First-principles data

When LiZn2GaO4 [Pc] is calculated with r²SCANh, the calculated E_g^dir is 3.42 eV, the mass per unit volume is 5.05 g/cm^3 and the E_hull (compound itself excluded from the hull) is 2 meV per atom.
When Cs2Ba2Sr2W2O11 [P1, triclinic] is calculated with DFT-PBEsol, the E_form is -2.56 eV/atom.
We ran DFT-PBE on Na2WO4 [Fddd, orthorhombic] and found that its E_form is -2.15 eV/atom. Measurements on Na2WO4 (Fd-3m) find a formation enthalpy of -1542 kJ/mol (298 K, Kubaschewski's thermochemical tables).
When RePS [Pmn21, orthorhombic] is calculated with hybrid DFT (HSE06), the calculated band gap is 0.00 eV.
We ran rev-vdW-DF2 on Cs2Se [P42/mnm, tetragonal] and found that its mean atomic volume is 59.2 Å³/atom.
We ran DFT (r2SCAN) on Ho3Mg3CuGa2 [P-62m, hexagonal] (element: H) (remark: 4f levels left out) and found that its calculated bandgap of the H-filled structure is 0.00 eV.
When Cr3N2 [I4/mmm] is calculated with DFT (r2SCAN), the max. atomic moment is 2.37 μB, the saturation magnetic polarisation J_s is 0.48 T and the magnitude of the spin polarisation P at the Fermi energy is 26 %.
When TaVO4 [Cmmm, orthorhombic] is calculated with DFT (r2SCAN), the mass per unit volume is 7.40 g/cm^3, the E_hull (compound itself excluded from the hull) is 46 meV per atom and the cohesion energy is 6.90 eV/atom.
We ran DFT-PBEsol on CaNb3O6 [P6322, hexagonal] and found that its mean atomic volume is 13.0 Å³/atom.
When TaRhSi [Pnma, orthorhombic] is calculated with DFT-PBE, the mean atomic volume is 14.8 Å³/atom. In the lab, it shows a volume of 14.51 Å³/atom (diffraction).
When UCoGa5 [P4/mmm] is calculated with DFT (r2SCAN), the mass per unit volume is 8.93 g/cm^3, the E_hull (compound itself excluded from the hull) is -30 meV per atom, the cohesion energy is 3.86 eV/atom and the Fermi-level density of states is 0.46 per eV per atom. When UCoGa5 (P4/mmm) is measured, the density is 8.88 g/cm³ (HoGa5Co type, single crystal, X-ray density, X-ray diffraction).
When RbPbCl3 [Pnma, orthorhombic] is calculated with r²SCAN+rVV10, the E_form is -1.77 eV/atom.
When Rh2CuGa [Fm-3m] is calculated with DFT (r2SCAN), the average energy of the filled Cu d states is -2.44 eV.
When ordered Sr0.5Ca0.5MnGe [P4mm, tetragonal] is calculated with a test of r²SCAN's magnetic order (no splitting calculated), the mean altermagnetic spin-splitting energy calculated with the HSE06 hybrid functional is 0.000 eV.
When Er2Ir3Si5 [Ibam, orthorhombic] is calculated with DFT-PBE, the mass per unit volume is 10.55 g/cm^3, the E_hull (compound itself excluded from the hull) is -43 meV per atom and the Fermi-level density of states is 0.36 per eV per atom.
We ran DFT (r2SCAN) on FeCuP [P4/nmm] and found that its E_form is -0.18 eV/atom.
We ran r²SCAN+rVV10 on TlAl2PS6 [I4/mcm, tetragonal] and found that its total magnetic moment per atom is 0.00 μB/atom.
We ran hybrid DFT (HSE06) on Mg3NiO4 [Pm-3m, cubic] and found that its mean atomic volume is 9.2 Å³/atom.
We ran DFT-PBE on Sr2Nb5O9 [P4/mmm, tetragonal] and found that its calculated band gap is 0.00 eV.
When Lu2Re2Si2C [C2/m, monoclinic] is calculated with DFT (r2SCAN), the mass per unit volume is 11.47 g/cm^3, the E_hull (compound itself excluded from the hull) is -51 meV per atom, the cohesion energy is 6.47 eV/atom and the Fermi-level density of states is 0.49 per eV per atom.
We ran r²SCAN+rVV10 on KSO3F·H2O [Cc, monoclinic] and found that its E_form is -1.68 eV/atom.
When K2Si5S11 [P1] is calculated with r²SCAN+rVV10, the E_form is -0.93 eV/atom.
We ran DFT (r2SCAN) on ScPO4 [P6422, hexagonal] and found that its mean atomic volume is 12.5 Å³/atom. When ScPO4 (I41/amd) is measured, the volume is 10.50 Å³/atom (diffraction).
We ran r²SCAN+rVV10 on LiGaI4 [P21/c, monoclinic] and found that its total magnetic moment per atom is 0.00 μB/atom.
When KSiO(OH)3 [R3] is calculated with r²SCAN+rVV10, the mass per unit volume is 2.18 g/cm^3 and the cohesion energy is 4.58 eV/atom.
We ran hybrid DFT (HSE06) on Hg2CdO2 [C2/m, monoclinic] and found that its calculated band gap is 1.64 eV.
When cubic Laves phase GdNi2 is calculated with DFT (r2SCAN), the mass per unit volume is 10.00 g/cm^3, the E_hull (compound itself excluded from the hull) is -13 meV per atom, the cohesion energy is 4.78 eV/atom and the Fermi-level density of states is 0.38 per eV per atom.
When CoCO3 [R-3c] is calculated with r²SCAN+U, the max. atomic moment is 2.64 μB, the saturation magnetic polarisation J_s is 0.00 T and the energy gain of the FM state over the most stable alternative spin configuration is -6 meV per magnetic atom. Experimentally, it has a saturation magnetisation of 0.0603 T (in the basal plane, spontaneous weak ferromagnetic moment of canted antiferromagnet, not sublattice saturation).
We ran hybrid DFT (HSE06) on KNaO [Fddd, orthorhombic] and found that its calculated E_g^dir is 3.14 eV, its mass per unit volume is 2.40 g/cm^3 and its E_hull (compound itself excluded from the hull) is 55 meV per atom.
When NaEuGaS3 [C2/m] is calculated with DFT (r2SCAN) (remark: the magnetic order is undecided), the max. atomic moment is 6.83 μB, the saturation magnetic polarisation J_s is 0.57 T and the energy gain of the FM state over the most stable alternative spin configuration is 1 meV per magnetic atom.
We ran r²SCAN0 on CsB2F7 [P1, triclinic] and found that its calculated band gap is 11.57 eV.
We ran DFT (r2SCAN) on CsCrI3 [P63/mmc, hexagonal] and found that its mass per unit volume is 4.79 g/cm^3, its E_hull (compound itself excluded from the hull) is 7 meV per atom, its cohesion energy is 2.68 eV/atom and its Fermi-level density of states is 0.14 per eV per atom.